DFT results

formula & symmetry & system & method & remark & theoretical band gap [eV] & expt. \\
\hline
V$_3$S$_4$Se$_2$ & P$\bar{3}$m1 & - & DFT-LDA & - & 0.0 & - \\
HfSnO$_4$ & Cmmm & +1% uniaxial strain along [010] & PBE0@PBE & - & 4.9 & - \\
wurtzite ZnS & - & +1.6% uniaxial strain along [11-20] & DFT-LDA & - & 2.5 & unstrained ZnS (2H, P63mc): band gap = 3.91 eV (2 K, gap at Gamma) \\
Cd$_2$SSe & Cm & - & BLYP & - & 0.7 & - \\
InGa$_2$Al$_2$Sb$_5$ & Imm2 & - & PBE+D3(BJ) & - & 0.4 & - \\
4H-Ge & P6$_3$/mmc & +3.38% shear strain between [1-100] and [0001] & WC & - & 0.0 & - \\
Sn$_2$Ge$_3$SiN$_8$ & C2 & +1.2% biaxial strain in the (001) plane & PBE0@PBE & - & 2.9 & - \\
Ga3Sb2P5 & R3m & - & HSE03 & - & 0.4 & - \\
MgPtTiO$_4$ & Imma & - & optB88-vdW & - & 0.0 & - \\
SrAs$_2$O$_6$ & P$\bar{3}$1m & at 4 GPa & GW (G0W0@PBE) & - & 6.4 & - \\
GeC & Cm & - & GFN1-xTB (tight binding) & - & 0.0 & - \\
Sr$_2$TiSnO$_6$ & P4/mmm & - & HSE06 hybrid DFT & - & 3.4 & - \\
arsenopyrite FeAsS & - & -2.25% biaxial strain in the (001) plane & HSE06 hybrid DFT & doubtful: the k-points may have missed a band edge, or a crossing of bands & 1.6 & unstrained FeAsS (P21/c): band gap = 0.78 eV \\
La$_2$CoO$_4$ & I4/mmm & +2% biaxial strain in the (001) plane & DFT (PBEsol) & - & 0.0 & - \\
antifluorite Rb$_2$Se & - & - & LAK & - & 2.1 & - \\
MgCuF$_3$ & P2/m & - & HSE06+D3(BJ) & - & 3.4 & - \\
Pb$_2$AuSbS$_4$ & Pmmm & at 1.5 GPa & DFT (PBE) & - & 0.0 & - \\
Ba$_2$HgH$_6$ & I4/mmm & - & LAK & - & 0.8 & - \\
perite (PbBiO$_2$Cl) & - & - & DFT (PBEsol) & - & 1.9 & optical gap = 2.45 eV (at an unstated temperature, by diffuse reflectance, on a powder) \\
orthorhombic ZnGeN2 & Pna21 & -1.2% biaxial strain in the (010) plane & DFT (PBE) & - & 1.8 & unstrained ZnGeN2 (Pna21): band gap = 3.4 eV (direct) \\
TiVSi$_4$ & F222 & -2% biaxial strain in the (100) plane & DFT-LDA & - & 0.0 & - \\
ZrGeO$_4$ & Cmmm & on the lattice of TiGeO4 & GW (G0W0@PBEsol) & - & 3.6 & - \\
Al4PAs2Sb & Pmm2 & - & HSE06@PBE & - & 1.3 & - \\
Rb$_4$SnS$_4$ & P$\bar{4}$3m & - & PBEsol0 & - & 3.7 & - \\
2H-WTe$_2$ & P6$_3$/mmc & - & r2SCANh & - & 1.3 & WTe2 (6-layer polytype, Pmn21): band gap = 0.03 eV (film, doped, 2 layers, 10 K, ARPES) \\
MAX-phase Mo$_2$GaC & - & -2.4% biaxial strain in the (0001) plane & DFT-LDA & - & 0.0 & unstrained Mo2GaC (MAX phase, P63/mmc): band gap = 0 eV (a metal, no gap) \\
SiGeO$_4$ & I4$_1$md & - & HSE06+D3(BJ)-ATM & - & 5.1 & - \\
SrTiO$_3$ & R3m & - & WC & - & 2.1 & SrTiO3 (perovskite, Pm-3m): band gap = 3.25 eV (ellipsometry) \\
TiSi$_6$C$_7$ & R3m & -1.5% biaxial strain in the (0001) plane & DFT (PBEsol) & - & 0.7 & - \\
stishovite (SiO2) & P42/mnm & +2.4% uniaxial strain along [110], other dimensions held & HSE06@PBE & - & 6.8 & unstrained SiO2 (P42/mnm): optical gap = 8.75 eV (single crystal, 290 K, optical absorption threshold) \\
wurtzite AlP & P6$_3$mc & +1% uniaxial strain along [1-100] & HSE06@PBE & - & 2.6 & unstrained AlP (F-43m): band gap = 2.45 eV (300 K) \\
wurtzite AlSb & - & +0.5% biaxial strain in the (0001) plane & DFT (PBE) & - & 0.9 & unstrained AlSb (sphalerite, F-43m): band gap = 1.58 eV (300 K, indirect) \\